First-principles data

Within rVV10, As₂SSeTe (#10) (remark: without LO-TO splitting) is found to have a highest Γ-point phonon frequency of 229 cm-1.
Within r2SCAN+SOC, ordered TaGe₀.₂₅Si₁.₇₅ (#99) is found to have a mean atomic volume of 14.7 Å3/atom.
As₂CaSr₂ (#164) was studied in LDA, where its lowest optical-branch frequency at the BZ center (negative for an imaginary mode) equals 90.18 cm-1.
Within PET-MAD-S 1.6 (machine-learned potential), cassiterite (O₂Sn) ((100) biaxial strain, ε = +1.5%) (remark: without LO-TO splitting) is found to have a highest Γ-point phonon frequency of 747 cm-1. Experiment gives unstrained O2Sn (P42/mnm) a highest zone-centre phonon of 781 cm⁻¹ (Raman).
AgGaHg₂S₄ (#121) was studied in PET-OMAD-S (machine-learned potential), where its bulk modulus B_0 equals 63 GPa.
Within HSE, RhY₃Zn₂ (#123) is found to have a bulk modulus B_0 of 73 GPa.
Within r²SCAN, Sr2SeTe (R-3m) is found to have a calculated density of 4.640 g cm⁻³, a mean nearest-neighbour distance of 3.213 angstrom, an a-axis length of 4.583 angstrom, a c of 22.54 angstrom and a mean Sr-site bond distance (CN = 6) of 3.246 angstrom.
Within r2SCAN+rVV10, BaIr₂Pd (#160) is found to have a DOS within ~0.2 eV of E_F of 1.004 states/eV per atom and an average electron speed at the Fermi level of 2.470 10⁵ m/s.